Computed values

With Stillinger-Weber (force field), we obtain for Hg₄S₂SeTe [P3m1] (remark: without LO-TO splitting) a highest Γ-point phonon frequency of 337 cm⁻¹.
With DFT (PBEsol), we obtain for a 2D form of SbInSe₂Te (+1% in-plane biaxial strain) (remark: without LO-TO splitting) a highest Γ-point phonon frequency of 187 cm⁻¹.
Calculations on wurtzite ZnO (+2.4% strain applied along the [0001] axis) with DFT (PBE) (remark: without LO-TO splitting) yield a highest Γ-point phonon frequency of 504 cm⁻¹. Experiment gives unstrained ZnO (P63mc) a highest zone-centre phonon of 551.7 cm⁻¹ (single crystal, 10 K, inelastic neutron scattering).
With vdW-DF-C09, we obtain for Sn₃SSe₂ [P3̄m1] (under an applied pressure of 1.5 GPa) (remark: without LO-TO splitting) a highest Γ-point phonon frequency of 211 cm⁻¹.
With DFT (PBE), we obtain for CaCdF₄ [P4/mmm] (remark: without LO-TO splitting) a highest Γ-point phonon frequency of 376 cm⁻¹.
With PET-MAD-S 1.6+D3(BJ) (machine-learned potential), we obtain for Bi2Sb2Se3Te3 [Pm] (remark: without LO-TO splitting) a highest Γ-point phonon frequency of 183 cm⁻¹.
Calculations on Ta₆PbSn [Pm3̄] with PET-OMAD-S (machine-learned potential) (remark: without LO-TO splitting) yield a highest Γ-point phonon frequency of 205 cm⁻¹.
Calculations on Pb₅STe₄ [I4/mmm] with PET-MAD-S 1.6 (machine-learned potential) (remark: without LO-TO splitting) yield a highest Γ-point phonon frequency of 178 cm⁻¹.
Calculations on GaNbO4 [Pmc21] with MACE-MPA-0 (machine-learned potential) (remark: without LO-TO splitting) yield a highest Γ-point phonon frequency of 741 cm⁻¹.
Calculations on Mg₃Hg₃Se₂Te₄ [P3m1] with PET-MAD-S 1.6 (machine-learned potential) (remark: without LO-TO splitting) yield a highest Γ-point phonon frequency of 293 cm⁻¹.
Calculations on CuInO₂ [R3m] with SevenNet-l3i5 (machine-learned potential) (remark: without LO-TO splitting) yield a highest Γ-point phonon frequency of 422 cm⁻¹. Experimentally, CuInO2 (3-layer polytype, R-3m) has a highest zone-centre phonon of 678 cm⁻¹ (powder, Raman).
With SevenNet-l3i5 (machine-learned potential), we obtain for Sr₃Si₂Sb₄ [C2/c] (remark: without LO-TO splitting) a highest Γ-point phonon frequency of 402 cm⁻¹.